GaAlO3 (R-3, No. 148) was studied in GW (G₀W₀@PBE), where its calculated band gap equals 5.90 eV. When GaAlO3 (alloy, R-3c) is measured, the band gap is 6.45 eV (film, XPS energy-loss onset). Within TPSS, HfCoPtSi2 (I-4m2) is found to have a density of states at the Fermi level of 0.540 states/eV per atom. Within SCAN, CrZrHfN3 (I4mm, No. 107) is found to have a net moment of 0.44 μB per atom. Within GFN1-xTB (tight binding), ordered Zr0.125Ti0.875N (C2/m, No. 12) is found to have a lowest optical phonon at the zone centre (negative if imaginary) of 123.1 cm⁻¹. inverse Heusler Fe2NiSi (at a pressure of 10 GPa) was studied in MS2, where its density of states within about 0.2 eV of the Fermi level equals 0.543 states/eV per atom, its mean Fermi velocity equals 4.302 10⁵ m/s, its spin polarisation near the Fermi level equals -26.46 % and its largest spin moment on one atom equals 2.585 μB. gallium(III) antimonide-I (uniaxial strain ∥ [111]: +3%, transverse dimensions constant) was studied in rev-vdW-DF2, where its lowest optical phonon at the zone centre (negative if imaginary) equals 191.2 cm⁻¹. Within PET-OMat-S (machine-learned potential), hexagonal yttrium sesquioxide (P-3m1, No. 164) (+1% biaxial strain parallel to (0001)) is found to have a volume of 13.9 Å³ per atom. When unstrained Y2O3 (Ia-3) is measured, the volume is 15.07 Å³/atom (298 K, diffraction). Within GFN1-xTB (tight binding), GeSi2 (P-3m1, No. 164) (+3.6% (0001) biaxial strain, out-of-plane dimension fixed) is found to have an energy relative to the unstrained cell of 30.67 meV/atom and a mean in-plane stress, positive in tension of 5.272 GPa. In2PAs (P3m1) was studied in GFN1-xTB (tight binding), where its volume equals 27.2 Å³ per atom. Within PBE0, GeSi2O6 (C2, No. 5) (uniaxial strain ε = +0.8% along [001]) is found to have a calculated smallest direct gap of 7.403 eV. Within PBEsol, Hf2N2O (Cmc2_1, No. 36) (remark: doubtful) is found to have an energy of formation of -2.11 eV per atom. Cu2ZnSiO4 (P-3m1, No. 164) was studied in rigid-ion Morse (force field) (remark: without LO-TO splitting), where its top optical phonon equals 1098 cm⁻¹. Within LDA, YNbSe4 (P-6m2) (on the lattice of BiNbSe4) is found to have a density of states within about 0.2 eV of the Fermi level of 1.176 states/eV per atom. tantalum monosulfide (Pnma, No. 62) was studied in MS2 (remark: doubtful: it includes the strain energy of another functional's geometry), where its energy of formation equals -0.72 eV per atom. Within HSE06@PBE, LaYAl2O6 (I-42m, No. 121) (at a pressure of 1.5 GPa) is found to have a calculated smallest direct gap of 5.465 eV. Within PBEsol, ZrNb3O8 (Cm, No. 8) (in the unit cell of ZrTi3O8) is found to have a density of states within about 0.4 eV of the Fermi level of 0.231 states/eV per atom.